First-principles data

Within HSE06, C12H8FeN4S2 in C2/c, monoclinic is found to have a theoretical band gap of 2.5 eV.
Within r2SCAN, ZnSb2O6 in P-31m, trigonal is found to have a volume of 12 Å³/atom. Experiment gives ZnSb2O6 (P42/mnm) a volume of 11.19 Å³/atom (diffraction).
KTlS4 (potassium thallium sulfide) in P1, triclinic was studied in r²SCAN+rVV10, where its hole mass (at 23° from the normal to the bc plane) equals 0.32 m_e, its hole mass (at 10° from [111]) equals 0.70 m_e and its hole mass (at 16° from [11−1]) equals 1.3 m_e.
Hf4TaC5 (hafnium tantalum carbide) in R-3m, rhombohedral was studied in r2SCAN, where its mean interband ε2 from 800 to 2500 nm equals 14.
V2MoPd intermetallic in P4/nmm, tetragonal was studied in r2SCAN, where its nearest neighbours (V–Pd) equals 2.60 Å and its nearest neighbours (V–Mo) equals 2.62 Å.
Within r2SCAN, Ti2Fe2CoIrGa2 in P-4m2, tetragonal is found to have a resistivity times mean free path along worst axis of 313 ×10⁻¹⁶ Ω m².
beta-LiAl was studied in r2SCAN, where its theoretical band gap equals 0.0 eV. In the lab, it shows a band gap of 0 eV (NaTl type, metallic, no gap).
SrAg5Ge2 (strontium silver germanide) in Immm, orthorhombic was studied in r2SCAN, where its states at the Fermi level equals 0.31 per eV per atom.